Computed values

When Au₃Mg₄ (I4/mmm) is calculated with EAM (force field) (remark: doubtful: it relaxed to a cell whose proportions differ from the given one's by over 8%; without LO-TO splitting), the highest Γ-point phonon frequency is 326 cm^-1.

When 84R-SiC is calculated with GGA-PBEsol (remark: without LO-TO splitting), the highest Γ-point phonon frequency is 948 cm^-1. When SiC (3-layer polytype, F-43m) is measured, the highest zone-centre phonon is 795 cm⁻¹ (Raman).

When PdRu₇Ge₄ (P3̄m1) is calculated with MACE-MPA-0 (machine-learned potential) (remark: without LO-TO splitting), the highest Γ-point phonon frequency is 209 cm^-1.

When CsNa2TaSe4 (I-42m) is calculated with r²SCAN (remark: without LO-TO splitting), the highest Γ-point phonon frequency is 275 cm^-1.